Crystal & Symmetry & System & Method & Remark & Volume [Å³/atom] & lab value \\
\hline
WTaMoRu$_{5}$ & Cm & - & GGA-PBEsol & - & 14.4 & - \\
NiPd$_{5}$Si$_{3}$ & I$\bar{4}$m2 & uniaxial [100] strain of -1% & GGA-PBEsol & - & 14.6 & - \\
PbSnSeTe & P3m1 & - & rVV10 & - & 37.7 & - \\
As$_{2}$SeTe$_{2}$ & R$\bar{3}$m & - & LDA & - & 25.1 & - \\
WCr2PtP & P4/mmm & - & GGA-PBEsol & - & 15.1 & - \\
Sn$_{3}$Pb$_{4}$SeTe$_{6}$ & C2/m & - & GGA-PBEsol & - & 31.8 & - \\
Zr$_{2}$CuAs$_{2}$ & P6$_{3}$/mmc & - & MS-PBEl & - & 17.8 & - \\
Zr$_{3}$PtPdNiAl$_{3}$ & P$\bar{6}$2c & - & GGA-PBEsol & - & 16.8 & - \\
PbCdSe$_{2}$ & P6$_{3}$mc & uniaxial [11$\bar{2}$0] strain of -1.5% & r²SCAN & - & 30.4 & - \\
Ga$_{6}$AsP$_{5}$ & C222 & uniaxial [010] strain of +0.8% & r²SCAN & - & 20.7 & - \\
Ba₂HFBr₂ & P4̄m2, No. 115 & - & MS2 & - & 25.2 & - \\
BaSrPt$_{2}$Ga$_{3}$ & Cm & - & r²SCAN & - & 22.8 & - \\
RuAl$_{2}$ & I4/mmm & uniaxial [110] strain of -2% & GGA-PBEsol & - & 13.5 & - \\
YLuGe$_{2}$O$_{7}$ & C2 & - & MACE-MPA-0 (machine-learned potential) & - & 14.1 & - \\
Bi2Te3 & P-3m1 & +2% biaxial strain in the (0001) plane & PET-OMAD-S+D3(BJ) (machine-learned potential) & - & 32.7 & unstrained Bi2Te3 (R-3m): volume = 33.87 Å³/atom (diffraction) \\
ScInPbCl$_{6}$ & P312 & - & HSE & - & 33.1 & - \\
V2Fe3Co & P63/mmc & - & MACE-MPA-0 (machine-learned potential) & - & 12.0 & - \\
TiMo$_{2}$TaSi$_{4}$ & Pmm2 & - & r²SCAN & - & 14.9 & - \\
BaYFe2O5 & P4/mmm & - & PET-OMat-S (machine-learned potential) & not the ground state & 13.3 & volume = 12.94 Å³/atom (diffraction) \\
Si$_{5}$C$_{3}$ & P$\bar{4}$m2 & external pressure of 1.5 GPa & GGA-PBEsol & - & 11.8 & - \\
Pu$_{2}$SOF$_{2}$ & P$\bar{4}$m2 & P$\bar{4}$m2 ordered phase, 67% dissimilar pairs & GGA-PBEsol & - & 16.6 & - \\
NiCu & P3m1 & - & MEAM (force field) & - & 11.3 & - \\
WAu$_{3}$ & Pmmn & - & HSE & - & 16.8 & - \\
Ba$_{3}$La$_{6}$CoCu$_{2}$ & P$\bar{3}$1m & P$\bar{3}$1m ordered phase, 33% dissimilar pairs & r²SCAN & - & 38.8 & - \\